| Crystal | Space group | System | Functional | Remark | Mean atomic volume [Å3/atom] | experiment |
|---|---|---|---|---|---|---|
| MgScRh4 | F-43m, cubic | - | PET-OMAD-S (machine-learned potential) | - | 15.7 | - |
| Ba2AuCu2 | R-3m, rhombohedral | - | r²SCAN | - | 32.9 | - |
| CaHfTiPt2 | I-4m2, tetragonal | - | PBEsol | - | 21.0 | - |
| ScZrAl | I4mm, tetragonal | - | PET-OMat-S (machine-learned potential) | - | 21.0 | - |
| SiSeS | P2/m | - | HSE06+D3 | - | 20.0 | - |
| Lu2AsBi | R-3m, rhombohedral | - | HISS | - | 26.3 | - |
| LaCoP | I41md, tetragonal | - | PET-OMat-S (machine-learned potential) | - | 18.9 | - |
| TaV2C2 | Immm, orthorhombic | - | PBEsol | - | 11.2 | - |
| Ti2PtNiGe2 | R3m, rhombohedral | - | TPSS | - | 16.3 | - |
| Mn2CoIn | F-43m, cubic | biaxially strained by -1% in the (111) plane | r2SCAN+rVV10 | not the ground state | 14.2 | - |
| Li2MgC2O6 | R-3m, rhombohedral | - | PBEsol | - | 10.0 | - |
| HfVPd2Si4 | P4/mmm | - | LDA | - | 13.9 | - |
| Cs3WO3F3 | R3, rhombohedral | - | Hartree-Fock | - | 23.4 | - |
| ordered Ge0.8Sn0.2S0.2Se0.8 | R3m, rhombohedral | uniaxially strained by +1.5% along [1-100] | PBEsol | - | 22.4 | - |
| MgZrMn4 | F-43m | - | MACE-MPA-0 (machine-learned potential) | - | 14.2 | - |
| ordered MgS0.5Te0.5 | P3m1, trigonal | - | PBEsol | - | 27.5 | - |
| CaAg2 | Imma, orthorhombic | - | MACE-MPA-0 (machine-learned potential) | - | 24.0 | volume 23.05 Å³/atom (diffraction) |
| ScCuSe2 | P-421m, tetragonal | - | PBEsol | - | 19.4 | - |
| ordered ZnS0.6Te0.4 | C2, monoclinic | - | PBEsol | - | 22.3 | - |
| NiCo2Sn2 | P-6m2 | - | PBEsol | not the ground state | 15.0 | - |
| Y3Cu | P4/mmm, tetragonal | - | LDA | - | 24.5 | - |
| Ta5V | P4/mmm, tetragonal | - | r2SCAN+rVV10 | - | 17.1 | - |
| Nb3W2Mo | P2/m | - | PBEsol | - | 16.4 | - |
| BeHg4Se5 | I-4, tetragonal | biaxially strained by -2% in the (001) plane | PET-OMAD-S (machine-learned potential) | - | 25.4 | - |
| PF3 | Ama2 | - | rVV10 | - | 16.7 | - |
| BiGaO3 | Cm, monoclinic | at 6 GPa | LDA | doubtful | 11.9 | - |
| Ta4Cr | R-3m | - | OFR2 | - | 16.5 | - |
| KCuCl2 | I-42d | - | r2SCAN+D4 | - | 23.5 | - |
| HgMoO4 | C2/c, monoclinic | - | CHGNet 0.3.0 (machine-learned potential) | - | 14.8 | volume 13.58 Å³/atom (diffraction) |
| Ta4GaGe | I422 | - | PET-OMat-S (machine-learned potential) | - | 17.1 | - |
| ordered Cd0.5Zn0.5Se0.25S0.75 | C2, monoclinic | - | Stillinger-Weber (force field) | - | 23.0 | - |
| TiPdSi | P-6m2, hexagonal | - | r²SCAN | - | 14.6 | - |